With DFT-HSE06, we obtain for HfO2 (Pca21) a computed widest gap near the Fermi level of 6.085 eV and a computed gap between filled and empty levels of 6.085 eV. When HfO2 (phase not stated) is measured, the band gap is 6.0 eV (gate oxide).
With r²SCAN+rVV10, we obtain for Sb at the Se position (SbSe) in Al$_4$CdP$_4$Se (R3m, No. 160) (1 in 4) (remark: doubtful: the moment doesn't fit the electron count, so bands are partly filled on this k-mesh) a computed widest gap near the Fermi level of 0.570 eV and a computed gap between filled and empty levels of 0.000 eV.
Calculations on zinc-blende GaN (F-43m) with GLLB-SC yield a computed widest gap near the Fermi level of 2.998 eV and a computed gap between filled and empty levels of 2.998 eV. As measured, GaN (F-43m) has a band gap of 3.24 eV (zincblende, 300 K, direct).
With DFT-HSE06, we obtain for Sn at the Sc position (SnSc) in BiMg$_2$O$_6$Sc (R3, No. 146) (1 in 7) a computed widest gap near the Fermi level of 3.052 eV and a computed gap between filled and empty levels of 0.000 eV.
Calculations on a neutral Mg-on-Cu antisite (MgCu) in stannite-type Cu$_2$MgSe$_4$Sn (32-atom cell) with DFT-PBEsol yield a computed widest gap near the Fermi level of 0.218 eV and a computed gap between filled and empty levels of 0.000 eV.
Calculations on Sn at the Mg position (SnMg) in post-perovskite magnesium metagermanate (1 in 6) with DFT-PBEsol yield a computed widest gap near the Fermi level of 1.365 eV and a computed gap between filled and empty levels of 0.888 eV. Experimentally, undoped MgGeO3 (Pbca) has an optical gap of 5.68 eV (polycrystal, 295 K, diffuse reflectance).
Calculations on Al at the Pb position (AlPb) (site 2 of 3) in Hf$_3$O$_{12}$Pb$_4$Ti (Pm, No. 6) (12.5% Al) with DFT-r2SCAN yield a computed widest gap near the Fermi level of 2.706 eV and a computed gap between filled and empty levels of 0.341 eV.
Calculations on AlF$_5$In$_2$ (C2/c, No. 15) with DFT-HSE06 yield a computed widest gap near the Fermi level of 2.989 eV and a computed gap between filled and empty levels of 2.989 eV.
Calculations on a neutral B vacancy (site 1 of 2) in Cd5B3O9Cl (Cm) (36-atom cell) with DFT-PBEsol yield a computed widest gap near the Fermi level of 0.843 eV and a computed gap between filled and empty levels of 0.000 eV.
Calculations on the neutral Cs self-interstitial (Cs$_{\mathrm{i}}$) in CdCs$_2$MgP$_2$ (P$\bar{4}$m2, No. 115) (24-atom cell) with DFT-r2SCAN yield a computed widest gap near the Fermi level of 1.436 eV and a computed gap between filled and empty levels of 0.000 eV.
Calculations on Au at the Ag position (AuAg) in Ag$_2$HgSe$_2$SnTe$_2$ (C2, No. 5) (1 in 8) with DFT-HSE06 yield a computed widest gap near the Fermi level of 0.433 eV and a computed gap between filled and empty levels of 0.433 eV.
Calculations on N at the O position (N$_{\mathrm{O}}$) (site 2 of 2) in Mg$_2$O$_3$V (Immm, No. 71) (1 in 18) with r²SCANh yield a computed widest gap near the Fermi level of 2.391 eV and a computed gap between filled and empty levels of 0.000 eV.
Calculations on a sheet of WMoS3Se with DFT-PBEsol yield a computed widest gap near the Fermi level of 1.801 eV and a computed gap between filled and empty levels of 1.801 eV.
Calculations on Cd at the In position (CdIn) (next to 3 P and 1 Sb) in Al$_4$In$_2$P$_3$Sb$_3$ (P3m1, No. 156) (1 in 8) with r²SCAN0 yield a computed widest gap near the Fermi level of 0.593 eV and a computed gap between filled and empty levels of 0.000 eV.
With DD-r²SCANH, we obtain for Al$_2$CaSe$_4$ (Cccm, No. 66) a computed widest gap near the Fermi level of 4.595 eV and a computed gap between filled and empty levels of 4.595 eV.
With DFT-HSE06, we obtain for P at the Mg position (PMg) in B3 magnesium telluride (1 in 16) a computed widest gap near the Fermi level of 1.310 eV, a computed gap between filled and empty levels of 1.310 eV, a net spin moment of the cell of 1 μB and a largest spin moment on one atom of 0.486 μB. As measured, undoped MgTe (F-43m) has a band gap of 3.5 eV (quoted in the Experimental column of Table 1).
With DFT-HSE06, we obtain for Sb at the Si position (SbSi) (site 4 of 4) in silicon(IV) oxide (SiO$_2$) (C2, No. 5) (25% Sb) a computed widest gap near the Fermi level of 3.145 eV, a computed gap between filled and empty levels of 1.833 eV, a net spin moment of the cell of 1 μB and a largest spin moment on one atom of 0.379 μB. In the lab, undoped SiO2 (hexagonal, P3121) shows a band gap of 8.9 eV (direct).
Calculations on Al at the Sn position (AlSn) in O$_4$SnW (P2$_1$3, No. 198) (1 in 4) with DFT-r2SCAN yield a computed widest gap near the Fermi level of 1.888 eV and a computed gap between filled and empty levels of 1.668 eV. When undoped O4SnW (β, P213) is measured, the optical gap is 2.91 eV (powder, microcubes).
With r²SCANh, we obtain for Co at the Si position (CoSi) (site 3 of 3) in HP2-silicon(IV) sulfide (1 in 12) a computed widest gap near the Fermi level of 1.455 eV, a computed gap between filled and empty levels of 1.455 eV, a net spin moment of the cell of 3 μB and a largest spin moment on one atom of 2.449 μB.
Calculations on neutral Li in an interstitial position (Li$_{\mathrm{i}}$) in Cd$_5$PbS$_3$Se$_3$ (Cm, No. 8) (36-atom cell) with DD-r²SCANH (remark: doubtful: the k-mesh, or the interpolation on it, may be too coarse) yield a computed widest gap near the Fermi level of 1.522 eV, a net spin moment of the cell of 1 μB and a largest spin moment on one atom of 0.036 μB.
With DFT-HSE06, we obtain for neutral Ar in an interstitial position (Ar$_{\mathrm{i}}$) in I$_6$KRbSr$_2$ (R3, No. 146) (30-atom cell) a computed widest gap near the Fermi level of 5.127 eV and a computed gap between filled and empty levels of 5.127 eV.
With DFT-PBEsol, we obtain for S at the Br position (SBr) in Br$_2$Cl$_2$Pt (P$\bar{1}$, No. 2) (1 in 14) a computed widest gap near the Fermi level of 0.282 eV and a computed gap between filled and empty levels of 0.282 eV.
Calculations on a neutral Ge interstitial in Ge7Si (Pm) (64-atom cell) with DFT-HSE06 (remark: doubtful: the moment doesn't fit the electron count, so bands are partly filled on this k-mesh) yield a computed widest gap near the Fermi level of 0.316 eV, a computed gap between filled and empty levels of 0.000 eV, a net spin moment of the cell of 0.752 μB and a largest spin moment on one atom of 0.151 μB.
Calculations on Sr at the Na position (SrNa) in CrLi$_2$NaO$_4$ (I$\bar{4}$2m, No. 121) (1 in 4) with DFT-HSE06 yield a computed widest gap near the Fermi level of 0.955 eV, a computed gap between filled and empty levels of 0.000 eV, a net spin moment of the cell of 5 μB and a largest spin moment on one atom of 1.461 μB.
With DFT-r2SCAN, we obtain for a neutral N vacancy in Gd2NCl3 (Pbcn) (24-atom cell) a computed widest gap near the Fermi level of 1.931 eV and a computed gap between filled and empty levels of 0.000 eV.
With HISS, we obtain for B$_2$Cu$_2$SSe$_3$ (C2, No. 5) a computed widest gap near the Fermi level of 2.751 eV and a computed gap between filled and empty levels of 2.751 eV.
With DFT-HSE06, we obtain for Sn substituting for Al (site 3 of 4) in Al4NP3 (Cm) (1 in 16) a computed widest gap near the Fermi level of 1.074 eV and a computed gap between filled and empty levels of 0.000 eV.
Calculations on Ge$_5$Si$_5$Sn$_2$ (P$\bar{4}$m2, No. 115) with SCAN0 yield a computed widest gap near the Fermi level of 1.557 eV and a computed gap between filled and empty levels of 1.557 eV.
Calculations on Cd$_2$MgTe$_4$Zn (Pmm2, No. 25) with DFT-HSE06 yield a computed widest gap near the Fermi level of 2.074 eV and a computed gap between filled and empty levels of 2.074 eV.
Calculations on Hg at the Au position (HgAu) in AuBa$_2$InO$_4$ (P4/mmm, No. 123) (1 in 4) with DFT-PBEsol yield a computed widest gap near the Fermi level of 0.943 eV and a computed gap between filled and empty levels of 0.000 eV.
With DFT-HSE06, we obtain for ordered Ge$_{0.5}$Si$_{0.5}$O$_2$ (I4$_1$md, No. 109) a computed widest gap near the Fermi level of 5.254 eV and a computed gap between filled and empty levels of 5.254 eV.
With r²SCAN+D4, we obtain for a neutral Xe interstitial in LiZnCl3 (C2/m) (30-atom cell) a computed widest gap near the Fermi level of 4.498 eV and a computed gap between filled and empty levels of 4.498 eV.